We ran r²SCAN+D3(BJ) on Ca3At2I4 (P-1, triclinic) (remark: doubtful) and found that its average electron effective mass is 0.73 m0.
We ran PBEsol+U on Cu2SiS3 (Cmc21) and found that its theoretical minimum vertical band gap is 1.835 eV. In experiments on Cu2SiS3 (Cc), the band gap is 2.56 eV (powder).
We ran vdW-DF2 on antiperovskite Sr3PbO (Pm-3m) (-1% biaxial strain in the (110) plane) and found that its mean atomic volume is 29.0 Å³ per atom. Experiment gives unstrained Sr3PbO (Pm-3m) a volume of 27.32 Å³/atom (diffraction).
We ran r²SCAN+SOC on BaB2SnO6 (R-3, rhombohedral) (-1% biaxial strain in the (0001) plane) and found that its mean atomic volume is 12.9 Å³ per atom.
We ran TASK on C (Fd-3m, cubic) and found that its theoretical minimum vertical band gap is 5.766 eV. In the lab, it shows a smallest direct gap of 7.4 eV (diamond, 300 K).
When ordered Hf2In0.5Ga0.5 (C2/m, monoclinic) is calculated with PET-OMat-S (machine-learned potential) (remark: without LO-TO splitting), the ω_max(Γ) is 181 cm⁻¹.
We ran r2SCAN on NbCuZn (P-6m2, hexagonal) (on the lattice of NbIrZn) and found that its electron-phonon resistivity at 300 K is 53.7 uOhm cm.
When YVCu2Te4 (P2/m, monoclinic) is calculated with PET-OMat-S (machine-learned potential), the G_Hill is 16.10 GPa, the polycrystalline Young's modulus (Hill) is 43.02 GPa, the Poisson's ratio from the Hill-averaged bulk and shear moduli is 0.336, the polycrystalline P-wave velocity is 3.298 km s⁻¹, the transverse sound velocity v_t of the polycrystalline aggregate is 1.639 km s⁻¹ and the θ_D from the mean sound velocity is 182.7 K.
We ran r²SCAN+D3(BJ)-ATM on ordered In0.6Al0.4As (R3m, rhombohedral) (remark: doubtful: it includes the strain energy of another functional's geometry) and found that its enthalpy of formation is -0.44 eV per atom.
We ran PET-OMAD-S (machine-learned potential) on CaPtWO6 (P312, trigonal) and found that its bulk elastic modulus is 102 GPa.
When ordered Si0.75Ge0.25SSe (P1, triclinic) is calculated with r²SCAN+D3(BJ), the mean atomic volume is 25.3 Å³ per atom.
When Al2Si2O7 (C2/m, monoclinic) is calculated with PBEsol, the transverse sound velocity v_t of the polycrystalline aggregate is 4.823 km s⁻¹ and the θ_D from the mean sound velocity is 752.1 K.
When ordered LaTe0.5S0.5 (P63/mmc, hexagonal) is calculated with LAK, the mean atomic volume is 31.2 Å³ per atom.
When NbWC (P3m1, trigonal) is calculated with LDA, the theoretical energy band gap is 0.00 eV.
When KNO2 (C2, monoclinic) is calculated with r2SCAN (remark: doubtful), the hole conductivity effective mass (directional harmonic mean) is 5.900 m0.
When AlVO4 (C2/m) is calculated with PET-MAD-S 1.6 (machine-learned potential), the G_Hill is 82.74 GPa, the polycrystalline Young's modulus (Hill) is 212.2 GPa, the Poisson's ratio from the Hill-averaged bulk and shear moduli is 0.282, the polycrystalline P-wave velocity is 8.590 km s⁻¹, the transverse sound velocity v_t of the polycrystalline aggregate is 4.733 km s⁻¹ and the θ_D from the mean sound velocity is 714.1 K.
When Au2BrI (P42cm) is calculated with evGW@r²SCAN, the theoretical minimum vertical band gap is 3.027 eV.
We ran PBEsol on Si6SnC2Ge3 (Fmm2) and found that its transverse sound velocity v_t of the polycrystalline aggregate is 3.576 km s⁻¹ and its θ_D from the mean sound velocity is 448.3 K.
When ZrNiCu4 (F-43m, cubic) is calculated with PET-OMat-S (machine-learned potential), the mean atomic volume is 13.3 Å³ per atom.
When ordered SnCdS0.5Se1.5 (R3m, rhombohedral) is calculated with HSEsol, the theoretical minimum vertical band gap is 0.513 eV.
When Co3Ag2Ni (C2/m, monoclinic) is calculated with r2SCAN, the near-Fermi-level density of states (DOS, window half-width ≈ 0.2 eV) is 0.774 states/eV per atom, the spin polarisation in the vicinity of the Fermi level is -63.77 % and the highest spin moment of any atom is 1.946 μ_B.
We ran rSCAN on ordered W0.5Mo0.5Al (Pm, monoclinic) (remark: doubtful) and found that its mean Fermi speed is 5.162 10⁵ m/s.
When Ag2PbCl4 (C2/m) (on the lattice of Ag2PbBr4) is calculated with HSE06, the theoretical minimum vertical band gap is 3.962 eV.
When CsLi5Bi2 (P3m1) is calculated with r2SCAN, the mean atomic volume is 28.9 Å³ per atom.